BiIn3O7 (Cmcm) was studied in SevenNet-0 (machine-learned potential), where its formation energy equals -1.28 eV per atom.
C6H15N3O7 (P21) (at p = 3 GPa) was studied in rVV10, where its lowest optical phonon at the zone centre (negative if imaginary) equals 41.85 cm⁻¹.
Within vdW-DF-C09, CaRb2Se2O8 (R-3m) ((0001) plane strained biaxially by -0.75%) is found to have a computed band gap of 3.86 eV.
UAsSe (P4/nmm) was studied in MACE-MPA-0 (machine-learned potential), where its elastic constant C44 equals 52.94 GPa, its Poisson's ratio (Hill average) equals 0.249, its longitudinal speed of sound in a polycrystal equals 3.866 km/s, its transverse speed of sound in a polycrystal equals 2.236 km/s and its elastic Debye temperature equals 264.3 K.
Within HSE06, Al3Ir4Fe (P4/mmm) is found to have a computed band gap of 0.00 eV.
Cu2PtAl3 (P4/mmm) was studied in r2SCAN, where its elastic constant C33 equals 249.4 GPa, its elastic constant C44 equals 104.8 GPa and its Poisson's ratio (Hill average) equals 0.363.
TaSTe (F-43m) was studied in HSE06, where its computed band gap equals 0.00 eV.
Within rVV10, Ti2ZrHfS4Se4 (C2/m) (at p = 2 GPa) is found to have a volume of 21.6 Å³ per atom.
CoCuIn (I4mm) was studied in MACE-MPA-0 (machine-learned potential), where its elastic constant C11 equals 112.1 GPa, its elastic constant C12 equals 116.8 GPa, its elastic constant C13 equals 98.78 GPa, its elastic constant C33 equals 128.0 GPa and its elastic constant C44 equals 63.90 GPa.
Ga4Nb3 (Immm) was studied in r2SCAN, where its density equals 8.086 g/cm³, its mean distance to the nearest neighbour equals 2.510 Å, its lattice constant a equals 3.436 Å, its lattice constant b equals 3.883 Å, its lattice constant c equals 17.16 Å and its mean distance from the Ga site to its first shell of neighbours equals 2.384 Å.
Sn3In2Cu3 (R-3m) was studied in r2SCAN, where its density of states within about 0.2 eV of the Fermi level equals 0.322 states/eV per atom.
Zn3Mg3Se5Te (P3m1) was studied in PBEsol, where its formation energy equals -0.87 eV per atom.
Within r2SCAN, GaBaP2O8 (C2/m) is found to have a lattice constant a of 8.104 Å, a lattice constant b of 5.171 Å, a lattice constant c of 7.771 Å, a density of 4.060 g/cm³, a mean distance to the nearest neighbour of 1.666 Å and a β of the conventional cell of 94.34 °.
Within HSE06, lead metastannate (Pnma) (at p = 6 GPa) is found to have a computed band gap of 3.13 eV. As measured, PbSnO3 (Fd-3m) at ambient pressure has a band gap of 2.8 eV (powder, UV-vis diffuse reflectance).
Within SevenNet-l3i5 (machine-learned potential), chromium dinitride (P-6m2) is found to have a formation energy of -0.08 eV per atom.
TiHfGe (P4/nmm) was studied in r2SCAN, where its formation energy equals -0.74 eV per atom.